[DFT (r2SCAN)] vacancy-ordered double perovskite Br6Rb2Ti, Sb_Ti center, 1/4 substitution: total spin magnetic moment of the cell = 1 Bohr magnetons, largest atomic spin magnetic moment = 0.177 Bohr magnetons
[DFT (r2SCAN)] NaCl-type SnTe, Ni_Sn center, 1/16 substitution: a-axis lattice constant = 6.347 angstrom, mean distance between the dopant and its 6 nearest neighbours = 2.678 angstrom, relative change in mean atomic volume = -1.119 %
[DFT (r2SCAN)] ScTe (P6_3/mmc): a-axis lattice constant = 4.136 angstrom, unit-cell parameter c = 13.77 angstrom [measured: a = 4.097, c = 13.602 Å (293 K, diffraction)]
[N12] BaCaMnCoO5 (I4/mmm): density of states within about 0.4 eV of the Fermi energy = 0.432 states/eV per atom, spin polarisation near the Fermi level = -26.45 %, largest atomic spin magnetic moment = 2.981 Bohr magnetons
[DFT-PBEsol] Br6Cs2Mn, thin (111)-oriented layer, thickness ≈ 12 Å, indices referred to the ordered cell, Rb substituted for the outermost Cs: largest atomic spin magnetic moment = 2.957 Bohr magnetons
[HSE06+D3(BJ)] MoS3SeV (Cm) (remark: doubtful: it includes the strain energy of another functional's geometry): ΔE_f = -0.95 eV atom⁻¹
[mBEEF] CaAg2Se2 (P-3m1), (11-20) surface, 8.6 Å film: VBM depth below vacuum = 4.99 eV
[r2SCAN+SOC] CaSr3Zn2 (110) surface (P4mm), film thickness 8.1 Å: work function = 2.74 eV
[hybrid DFT (HSE06)] AgCuGeSe4Zn (C2) (remark: doubtful: it includes the strain energy of another functional's geometry): mixing energy relative to Ag2ZnGeSe4 and Cu2ZnGeSe4 in the I-42m structure = 7.280 meV/atom
[DFT-PBEsol] Ge5Pt5Ta4 (P1), Bi_Ge center (9-fold site), 1/10 substitution (remark: doubtful: it relaxed to a cell whose proportions differ from the given one's by over 8%): substitution energy E_sub = 1.87 eV
[DFT (r2SCAN)] SnTi3 (Pmmn): atomic volume = 17.9 A^3/atom
[r2SCAN+D3(BJ)] Br6NaTa (C2/m): ΔE_f = -1.43 eV atom⁻¹
[DFT-PBEsol] D022 Pd3Ta (I4/mmm), Ti_Ta center, 1/9 substitution: density of states within about 0.4 eV of the Fermi energy = 0.400 states/eV per atom
[DFT-PBEsol] TaAl2C2 (P63/mmc), neutral C vacancy, 40-atom cell: average outward movement of the atoms coordinating the defect site = 0.015 angstrom, maximum atomic displacement in the host lattice = 0.049 angstrom
[hybrid DFT (HSE06)] YVO4 (I41/amd): calculated density = 4.260 g/cm^3, mean distance to the closest neighbouring atom = 1.799 angstrom, a-axis lattice constant = 7.120 angstrom, unit-cell parameter c = 6.269 angstrom, average distance from Y to its 8 nearest neighbors = 2.367 angstrom [measured: density 4.22 g/cm³ (298 K), a = 7.118, c = 6.289 Å (zircon type, single crystal)]
[r2SCAN+rVV10] CaGe6Ni4 (001) surface (I-42m), film thickness 8.7 Å: density of states within about 0.2 eV of the Fermi energy = 0.405 states/eV per atom